DFT results

Li7AgAuN3 (R3m, rhombohedral); PBE+D3 (remark: doubtful: it includes the strain energy of another functional's geometry); formation energy from the elements -0.34 eV/atom
Co3Ag (I4/mmm, tetragonal); PW91 (remark: doubtful: it includes the strain energy of another functional's geometry); formation energy from the elements 0.38 eV/atom
keatite (SiO2) (P4_32_12, tetragonal); MACE-MPA-0 (machine-learned potential); formation energy from the elements -2.97 eV/atom [measured: SiO2 (α-tridymite): formation enthalpy = -909.06 kJ/mol, or -3.1406 eV/atom (298 K)]
RhGe (Pnma); PW91 (remark: doubtful: it includes the strain energy of another functional's geometry); formation energy from the elements -0.48 eV/atom [measured: formation enthalpy = -113.8 kJ/mol (direct synthesis calorimetry)]
ordered Ca3AsI1.5Br1.5 (P-4m2, tetragonal); PBEsol; formation energy from the elements -1.74 eV/atom
ScNbN2Br2 (Pmm2, orthorhombic), atomically thin sheet, 1 layer; LDA (remark: doubtful: it includes the strain energy of another functional's geometry); formation energy from the elements -1.68 eV/atom
AgCuAs2S2 (Pmn2_1, orthorhombic); PET-OMat-S (machine-learned potential); formation energy from the elements -0.12 eV/atom
MoReS2Se2 (Cm); PBE+D3(BJ); formation energy from the elements -0.56 eV/atom
ordered Hg0.5Zn0.5S (P3m1, trigonal); PBE (remark: doubtful: it includes the strain energy of another functional's geometry); formation energy from the elements -0.42 eV/atom
CdP4 (P2_1/c, monoclinic); PBEsol; formation energy from the elements -0.08 eV/atom
Ta2NbB2 (P4/mbm, tetragonal); rSCAN (remark: doubtful: it includes the strain energy of another functional's geometry); formation energy from the elements -0.72 eV/atom
ordered Ba0.5Sr0.5HfO3 (I-42m, tetragonal); SevenNet-0 (machine-learned potential); formation energy from the elements -3.41 eV/atom